PBEsol run on tetragonal Ti3MnPd4 [P4/mmm, tetragonal], neutral Ti monovacancy (V_{Ti}) (8-fold site), 32-atom cell, from the pure elements finished: ΔE_f = 2.61 eV
SevenNet-l3i5 (machine-learned potential) run on orthorhombic K2LiSb [Cmcm, orthorhombic], Zn dopant on a Li site (Zn_{Li}), 1 in 8 finished: ΔE_sub = 0.19 eV
HSE06 run on In2Al3P5 [Cm], Zn substituting for Al (site 2 of 3), 1 in 9 (remark: doubtful: it includes the strain energy of another functional's geometry) finished: ΔE_sub = 1.99 eV
HISS run on InSeO3F [P21/m], As substituting for O (2-fold site), 1 in 12 finished: computed largest energy gap near the Fermi level = 2.342 eV, computed ε(lowest unoccupied) − ε(highest occupied) = 2.342 eV, total magnetization of the cell = 1 μB, highest spin magnetic moment among all atomic sites = 0.446 μB
r2SCAN run on SnSi2N4 [Pm], Ga substituting for Si (site 3 of 4), 1 in 8 finished: ΔE_sub = 3.95 eV
HSE06 run on BaLa2Te4 [Cmcm], Bi substituting for Te (next to 2 Ba and 2 La), 1 in 16 finished: unit cell dimension a = 4.635 Å, unit cell dimension b = 15.20 Å, unit-cell edge length c = 15.90 Å, average nearest-neighbor distance at the 4-coordinate dopant site = 3.433 Å, volume change per atom = 0.640 %
r2SCAN run on tetragonal Rb2GeCl4Br2 [I4/mmm, tetragonal], neutral Ge monovacancy (V_{Ge}), 36-atom cell finished: total magnetization of the cell = 4 μB, highest spin magnetic moment among all atomic sites = 0.746 μB
PBEsol run on BaTa2As2O11 [R-3m] finished: E_f = -2.28 eV/atom
LDA run on corundum-type Ti2O3 [R-3c], Hf substituting for Ti, 1 in 16 (remark: doubtful: it includes the strain energy of another functional's geometry) finished: ΔE_sub = -0.03 eV
LDA run on monoclinic InGa5Te4S2 [Cm, monoclinic], free-standing 2D crystal, 1 layer (remark: doubtful) finished: ionization potential = 5.54 eV
PBEsol run on tetragonal IrPt2Al3 [I4/mmm, tetragonal], neutral Ir-on-Pt antisite defect (Ir_{Pt}) (next to 8 Al and 4 Ir), 24-atom cell, from the pure elements finished: ΔE_f = 0.11 eV
r2SCAN run on orthorhombic NaLiTe (100) surface [Pnma, orthorhombic], 11.4 Å film finished: CBM depth below vacuum = 3.50 eV
MS-B86bl run on L21 HfNi2Sn, W dopant on a Hf site (W_{Hf}), 1 in 8 (remark: doubtful: it includes the strain energy of another functional's geometry) finished: ΔE_sub = 2.67 eV
r2SCAN run on Sr2Sn2Bi [Cmmm], (110) surface, 13.1 Å film finished: surface energy γ = 0.54 J m⁻²
r2SCAN run on LiC2HO2 [P-1], (010) surface, 14.1 Å film finished: ionization potential = 6.60 eV
HSE06 run on trigonal Ge2Si [P-3m1, trigonal] finished: computed largest energy gap near the Fermi level = 0.975 eV, computed ε(lowest unoccupied) − ε(highest occupied) = 0.975 eV
HSE06 run on 4H-carborundum (10-10) surface, 8.0 Å film, hydrogen-capped finished: computed E_gap = 3.81 eV [experiment: bulk SiC (4H, P63mc): band gap 3.2 eV (scanning tunnelling spectroscopy)]
r2SCAN run on orthorhombic Ta6Cr5Mn [Immm, orthorhombic] finished: unit cell dimension a = 4.353 Å, unit cell dimension b = 6.147 Å, unit-cell edge length c = 13.03 Å, crystallographic density D_x = 13.34 g/cm3, avg. NN distance r_NN = 2.655 Å, minimum atomic pair distance r_min = 2.652 Å
PBEsol+SOC run on Hf2MnRh [Fm-3m], (110) surface, 4.5 Å film finished: net spin moment = 0.39 μB/atom
HSE06 run on orthorhombic Ag3SF2 (010) surface [Immm, orthorhombic], 7.3 Å film (remark: doubtful: it includes the strain energy of another functional's geometry) finished: surface energy γ = 0.22 J m⁻²
r2SCAN run on rhombohedral Au3Al2 [R-3m, rhombohedral] finished: unit cell dimension a = 3.096 Å, unit-cell edge length c = 30.72 Å, crystallographic density D_x = 12.60 g/cm3, avg. NN distance r_NN = 2.639 Å, minimum atomic pair distance r_min = 2.625 Å
PBEsol+DMFT run on weberite Na2NiFeF7 (remark: not the ground state) finished: max. long-lived d moment (PM state) = 4.835 μB, largest instantaneous d-electron local moment = 4.851 μB
PBEsol run on tetragonal RbCaSb (100) surface [P4/nmm, tetragonal], 8.0 Å film finished: CBM depth below vacuum = 2.72 eV
SG4 run on trigonal MgPb2Se3 (10-10) surface [P-3m1, trigonal], 7.2 Å film finished: CBM depth below vacuum = 3.67 eV
SevenNet-l3i5 (machine-learned potential) run on orthorhombic TlCO2H [Pnna, orthorhombic] finished: volume per atom = 17.9 Å³/atom
MACE-MPA-0 (machine-learned potential) run on hexagonal Mg4LaCu [P-62m, hexagonal], neutral Mg monovacancy (V_{Mg}) (next to 2 Cu, 2 La and 8 Mg), 54-atom cell, from the pure elements finished: ΔE_f = 1.03 eV
PBEsol run on orthorhombic HfSn2GeO8 [Immm, orthorhombic] (remark: without LO-TO splitting) finished: top zone-centre optical mode = 804 cm^-1
r2SCAN run on TiW2Mn [P4/nmm] finished: density of states within about 0.4 eV of the Fermi energy = 0.556 states/eV per atom
r2SCAN run on monoclinic Fe6Ga2Al (100) surface [C2/m, monoclinic], 3.9 Å film (remark: doubtful: the cells may differ in a second way, such as a distortion that only some of them made, so their differences needn't come from the stated change) finished: surface energy γ = 1.93 J m⁻²
r2SCAN+rVV10 run on trigonal Ge6SSeTe4 [P3m1, trigonal], P dopant on a S site (P_{S}), 1 in 4 finished: unit cell dimension a = 4.035 Å, unit-cell edge length c = 21.49 Å, average nearest-neighbor distance at the 3-coordinate dopant site = 2.532 Å, volume change per atom = -0.642 %
PBEsol run on tetragonal MgScHf [P4/nmm, tetragonal] finished: volume per atom = 22.2 Å³/atom
PBEsol run on rhombohedral Zr2TaMoC4 [R3m, rhombohedral] finished: volume per atom = 11.5 Å³/atom